Simulation summary

- SrAu5 (P6/mmm): LDA (remark: doubtful: the k-mesh, or the interpolation on it, may be too coarse) mean atomic volume 20.4 Å³ per atom; vs experimental value: volume 21.10 Å³/atom (diffraction)
- SrRh2 (Fd-3m), neutral Sr vacancy, 24-atom cell: PBEsol D(E) averaged from about 0.4 eV below to about 0.4 eV above E_F 1.343 states/eV per atom
- Na5LiF6 (P-3m1), neutral vacancy on the F sublattice (site 2 of 3), 36-atom cell: PBE (remark: doubtful) total spin moment per cell 0.925 μ_B
- GaSb (P3m1), Cd-on-Ga substitution, 1 in 18: PBE substitution energy 0.51 eV
- ordered In0.5Ga0.5P0.5As0.5 (R3m), (11-20)-oriented surface, 8.3 Å film: LDA (remark: doubtful: it includes the strain energy of another functional's geometry) surface energy 0.64 J/m^2
- ordered In0.25Ga0.75N (P63mc), neutral N self-interstitial, 48-atom cell, from the pure elements: r2SCAN+rVV10 (remark: doubtful: it includes the strain energy of another functional's geometry) E_f 3.57 eV
- NiO (R-3m), Al-on-Ni substitution, 1 in 14: PBEsol (remark: doubtful: the moment doesn't fit the electron count, so bands are partly filled on this k-mesh) total spin moment per cell 1.615 μ_B, largest single-site spin moment (m_max) 1.254 μ_B
- alpha-PbF2 (Pnma), In substituting for Pb, 12.5% In: LDA total spin moment per cell 1 μ_B, largest single-site spin moment (m_max) 0.423 μ_B
- LiAlS2 (P3m1), Sn-on-Al substitution, 1 in 9: r2SCAN0 (remark: doubtful) calculated largest energy gap near the Fermi level 1.700 eV
- BiSbSeTe2, neutral vacancy on the Sb sublattice in a sheet, 35-atom cell: HSE06 (remark: doubtful) ionization potential 5.72 eV
- ferroselite (FeSe2), Mn-on-Fe substitution, 1 in 8: PBE (remark: doubtful) total spin moment per cell 1 μ_B, largest single-site spin moment (m_max) 1.470 μ_B
- ScAlSb2 (R3m), neutral vacancy on the Al sublattice, 28-atom cell: PBE total spin moment per cell 0.998 μ_B, largest single-site spin moment (m_max) 0.081 μ_B
- Li2SbNbO6 (R-3), neutral Nb on the Sb site, 40-atom cell: HSE06 calculated largest energy gap near the Fermi level 4.172 eV, calculated E_LUMO − E_HOMO 4.172 eV
- TiCrSb2, (10-10)-oriented film, about 14 Å thick, with Bi for the outermost Sb: PBEsol D(E) averaged from about 0.2 eV below to about 0.2 eV above E_F 0.562 states/eV per atom, spin polarisation near the Fermi level -2.95 %, largest single-site spin moment (m_max) 2.861 μ_B
- NiFe (R-3m): PBEsol length of lattice vector a 2.474 Å, c lattice constant 24.50 Å, mass per unit volume 8.789 g/cm^3, average nearest-neighbor distance 2.456 Å, shortest nearest-neighbor distance 2.456 Å; vs experimental value: NiFe (tetrataenite, P4/mmm): density 8.275 g/cm³ (calculated from cell)
- ordered Ge0.5Si0.5O2 (Cmmm): HSE06@PBE calculated band gap 4.64 eV